DFT results

Crystal & Space group & System & Method & Remark & Result & measured \\
\hline
Al3 Hf3 Si2 Zn1 & P$\bar{6}$2m & - & PBEsol & - & V/N 16.2 Å3/atom & - \\
Cd3 Mn1 Se4 & P$\bar{4}$2m & - & HSE06 & - & magnetic moment 0.00 μB/atom & - \\
Lu1 Ru3 Ta2 & P4/mmm & - & HISS & - & calculated band gap E$_g$ 0.00 eV & - \\
CsAg2Cl2I & P21/m & - & r²SCAN & - & static dielectric constant 6.9 & - \\
Nb1 Sn1 Ta1 & I4mm & - & HSE12s & - & calculated band gap E$_g$ 0.00 eV & - \\
ordered NiGa$_{0.5}$Al$_{0.5}$ & P4/mmm & - & PBEsol & - & ΔH$_f$ -0.55 eV atom⁻¹ & - \\
RaPbSe2 & R-3m & - & SOGGA & - & Θ$_D$ (elastic) 178.5 K & - \\
Sn2Sb2Te5 & P-3m1 & - & r²SCAN+rVV10 & without LO-TO splitting & highest Γ-point phonon frequency 163 cm-1 & - \\
diphosphorus trisulfide & Pnma & - & r²SCAN+D3(BJ) & - & lowest zone-center optical phonon frequency (negative if imaginary) -106.4 cm-1 & - \\
Li2PtO3 & C2/m & - & PBEsol & - & V/N 9.2 Å3/atom & - \\
Ca1 Na1 P1 & P$\bar{6}$2m & - & CAM-B3LYP & - & calculated direct band gap 4.906 eV & - \\
ordered Sn$_{0.5}$Ge$_{0.25}$Si$_{0.25}$ & P$\bar{4}$m2 & - & PET-OMAD-S (machine-learned potential) & - & V/N 27.7 Å3/atom & - \\
Mo1 Nb1 Si2 Y2 & P$\bar{4}$m2 & - & PET-OMat-S (machine-learned potential) & without LO-TO splitting & highest Γ-point phonon frequency 315 cm-1 & - \\
ordered Ta$_{0.5}$Nb$_{0.5}$B$_2$ & Pmmm & superlattice, 1/1 stacking & PBEsol+DMFT & - & largest persistent d-electron local moment in the paramagnet 0.069 μ_B; max. instantaneous d moment 1.677 μ_B; mass enhancement factor 1.037 & - \\
Al1 Ba2 In1 O5 & Imma & - & r²SCAN & - & V/N 15.3 Å3/atom & Al1 Ba2 In1 O5 (P63/mmc): volume 15.78 Å³/atom (diffraction) \\
P1 Si2 Zr6 & P$\bar{6}$2m & constrained to the Zr$_6$Al$_2$P lattice & r²SCAN & - & phonon contribution to the basal-plane electrical resistivity at 300 K 78.56 μΩ·cm; phonon-limited resistivity along the c axis at 300 K 15.11 μΩ·cm; λ 0.185; electron mean free path (EMFP) at 300 K 10.66 nm & - \\